Computed values

With PBEsol+DMFT at 600 K, paramagnetic, we obtain for NiMo2O6 [Pbcn] (double counting: following, kelvin: 600) a DMFT band gap in the paramagnetic phase of 0.4 eV, a DMFT long-time local moment along one axis in the paramagnetic state, maximum over sites of 1.8 Bohr magnetons and a largest single-axis instantaneous local moment from dynamical mean-field theory of 1.89 Bohr magnetons.

Calculations on TlYZr2S6 [P63/mcm] with DFT-HSE06 yield a calculated band gap of 1.88 eV.

With optB86b-vdW, we obtain for yttrium oxychloride (YOCl) [I4/mmm] a formation enthalpy of -3.29 eV/atom. When YOCl (P4/nmm) is measured, the formation enthalpy is -1005 kJ/mol (powder, 298 K, solution calorimetry in 4 N HCl).

Calculations on Gd3C2F [P-3m1] with DFT-r2SCAN yield a volume per atom of 17.3 Å³/atom.

With DFT-PBE, we obtain for KMnI4 [Fdd2] a volume per atom of 54.8 Å³/atom.

With DFT-r2SCAN, we obtain for La4In2O9 [C2/m] a mass density of 6.66 g/cm3 and a crystal binding energy relative to isolated atoms of 6.11 eV/atom.

Calculations on strontium hydroxyfluoride (Sr(OH)F) [P-421m] with r²SCAN+rVV10 yield a net magnetic moment μ of 0.00 Bohr magnetons per atom.

With DFT-r2SCAN, we obtain for Sr7Mn2O11 [I4/mmm] a formation enthalpy of -2.81 eV/atom.

With DFT-r2SCAN, we obtain for BiTh2ON [I-4m2] a r2SCAN-calculated ε_inf of 14.55.

With DFT-r2SCAN, we obtain for LaUN2 [R-3m] a mass density of 10.31 g/cm3, an E_hull (compound itself excluded from the hull) of -7 meV atom⁻¹, a crystal binding energy relative to isolated atoms of 6.33 eV/atom and a Fermi-level density of states of 0.43 per eV per atom.

With r²SCAN+rVV10, we obtain for BiZnO2Cl [P4mm] a calculated band gap of 2.23 eV.

Calculations on Ba6O5(OH)2 [P1] with DFT-r2SCAN yield a mass density of 5.61 g/cm3, an E_hull (compound itself excluded from the hull) of 20 meV atom⁻¹ and a crystal binding energy relative to isolated atoms of 4.92 eV/atom.

Calculations on Cs2Ra2Pt3 [I213] with DFT-r2SCAN yield a net magnetic moment μ of 0.00 Bohr magnetons per atom.

With DFT-HSE06, we obtain for rubidium oxide (Rb2O) [P63/mmc] a calculated band gap of 3.03 eV.

With DFT-r2SCAN, we obtain for Zr5TiO2 [C2] a volume per atom of 17.2 Å³/atom.

Calculations on Th7Ge3 [P63mc] with DFT (LDA) yield a mass density of 11.30 g/cm3 and a Fermi-level density of states of 1.29 per eV per atom.

Calculations on Ir2Si [Fm-3m] with DFT-PBE yield a net magnetic moment μ of 0.00 Bohr magnetons per atom.

With DFT-r2SCAN, we obtain for Cd2MnOsO6 [P21/m] a formation enthalpy of -1.41 eV/atom.

Calculations on Cu4AsO8 [R3m] with DFT-r2SCAN yield a max. atomic moment of 0.96 Bohr magnetons, a magnetization of 0.00 T and a magnetic energy difference ΔE = E_other − EFM (lowest-energy other order) of -20 meV per magnetic atom.

With DFT-r2SCAN, we obtain for W2FeNiSi2 [Cmcm] (no spin) a volume per atom of 12.1 Å³/atom.

With r²SCAN+rVV10, we obtain for CsLaS2 [R3m] a formation enthalpy of -2.18 eV/atom.

With DFT-r2SCAN, we obtain for NaGaH3 [C2/m] a first-step weight loss due to H2 release of 2.37 %.

Calculations on Bi2TeO6 [R-3] with r²SCAN+D3 yield a net magnetic moment μ of 0.00 Bohr magnetons per atom.

With DFT-PBE, we obtain for Ta3Ru2Si3 [Cmcm] a formation enthalpy of -0.58 eV/atom.

Calculations on NiPdCl4 [P21/m] with r²SCAN+U+rVV10 yield a mass density of 3.79 g/cm3.

Calculations on Si3I3Cl5 [P1] with r²SCAN+D4 yield a formation enthalpy of -0.75 eV/atom.

Calculations on cobalt monoboride (CoB) [I41/amd] with DFT-PBE yield a modulus of rigidity (G) of 137.2 GPa and an E-modulus of 357 GPa.

With r²SCAN+rVV10, we obtain for Cs2SrICl3 [P4/nmm] a volume per atom of 40.8 Å³/atom.

With DFT-r2SCAN, we obtain for Bi2HfO4Te [P4/mmm] a volume per atom of 16.4 Å³/atom.

Calculations on K3Pt2O4 [Cmcm] with DFT-r2SCAN (remark: the magnetic order is undecided) yield a max. atomic moment of 0.24 Bohr magnetons, a magnetization of 0.07 T and a magnetic energy difference ΔE = E_other − EFM (lowest-energy other order) of 0.0 meV per magnetic atom.

Calculations on TlCuZrTe3 [Cmcm] with DFT-HSE06 yield a calculated band gap of 0.27 eV.

With DFT-r2SCAN, we obtain for Mn3Fe3Si2P [P-62m] a formation enthalpy of -0.43 eV/atom.